Simulation summary

| compound | space group | system | experimental value | theory | remark | result |
|---|---|---|---|---|---|---|
| CrTeBr | Pmmn, #59 | - | - | r2SCAN+rVV10 | - | volume 26.4 Å3/atom |
| Mg5O(OH)8 | P-3m1, #164 | - | - | r2SCAN+rVV10 | - | calculated bandgap energy 4.74 eV |
| Hf3SnC | Cmcm, #63 | - | - | r²SCAN | - | enthalpy of formation -0.72 eV per atom |
| Ca10Pb3Bi3 | P-62m, #189 | - | - | r2SCAN+rVV10 | - | average formation energy E_f for a vacancy set 1.46 eV |
| Ba2Pt(0001) surface | R-3m, #166 | - | - | RPBE | - | H adsorption energy (RPBE) -0.196 eV; DFT-RPBE CO adsorption energy -0.39 eV; RPBE adsorption energy of H relative to that of CO 0.20 eV |
| Al2SiTe(210) surface | Pna2_1, #33 | - | - | r²SCAN | - | surface energy γ 0.67 J m⁻² |
| Fe5Ni7(113) surface | P4/mmm, #123 | - | - | r²SCAN | - | H2S adsorption energy ΔE_ads in the molecular state from r2SCAN -0.64 eV |
| Ag2CuSbTe4 | I-42m, #121 | neutral Te-site vacancy | - | r²SCAN | - | ΔM_tot per vacancy 0.00 Bohr magnetons |
| MgAg4In(001) surface | C2/m, #12 | - | - | r²SCAN | on the MgAg2 side of (001), nearest to Ag | E_FS(H2 dissociation, adjacent fragments, r²SCAN) 0.02 eV |
| CaY3 | P-6m2, #187 | - | - | r²SCAN | the magnetic order is undecided | maximum magnetic moment on an individual atom 0.34 Bohr magnetons; magnetization 0.02 T; absolute value of the spin polarization at E_F 20 %; E(lowest non-FM order) − E(FM) -8 meV per magnetic atom |
| hexagonal FeInO3 | P6_3/mmc, #194 | face: (1 0 10) | - | r2SCAN, with faces that a learned potential relaxed and DFT didn't | - | energy of formation of a 5 nm nanocrystal based on surface slabs optimised with an ML potential instead of DFT -1.619 eV per atom |
| Rb3Cu8Se6 | C2/m | - | volume = 21.53 Å³/atom (diffraction) | r2SCAN+rVV10 | - | volume 20.7 Å3/atom |
| P4Se3S3 | Pmc21 | - | - | r2SCAN+rVV10 | - | calculated bandgap energy 0.41 eV |
| La3Pd4As4 | Immm, #71 | - | - | r²SCAN | - | elastic shear modulus 45 GPa; E 117 GPa |
| BeGa2S4 | I-4 | - | - | GGA-PBEsol | - | elastic shear modulus 38 GPa; E 92 GPa |
| Sr3ZnO | Pm-3m, #221 | - | - | r²SCAN | - | bulk elastic modulus 37 GPa |
| Y2GaSn | P2_1/m, #11 | - | - | r2SCAN+rVV10 | - | net spin moment 0.00 Bohr magnetons per atom |
| BaCuSF(112) surface | P4/nmm, #129 | - | - | r2SCAN+rVV10 | - | surface energy γ 0.69 J m⁻² |
| CdPdTeO6 | P-31c, #163 | - | - | HSE | - | calculated bandgap energy 3.34 eV |
| Ni2V2O7 | P2_1/c, #14 | - | - | r2SCAN+U | the magnetic order is undecided | net spin moment 0.00 Bohr magnetons per atom |
| BSe | R-3m, #166 | - | - | r²SCAN | - | electronic part of the relative permittivity at the r²SCAN level 6.42 |
| ZnAl2GeN4 | I-42m, #121 | Al interstitial | - | the study of a defect (r2SCAN, against HSE06's band edges, with one trapped carrier's self-interaction removed) | - | ΔE_f of the defect at midgap under optimal growth conditions for its formation 5.96 eV; interstitial formation energy at mid-gap (elemental reference) 3.37 eV |
| ZrGeTe4 | Cmc2_1, #36 | scheme: MBD-FI, parts: layers | - | HSE06+MBD-FI (on r2SCAN+rVV10's structures) | - | E_exf (HSE06+MBD-FI) 22.0 meV Å⁻² |
| TiRh2Sn2 | Pmmn, #59 | - | - | r²SCAN | the magnetic order is undecided | net spin moment 0.06 Bohr magnetons per atom |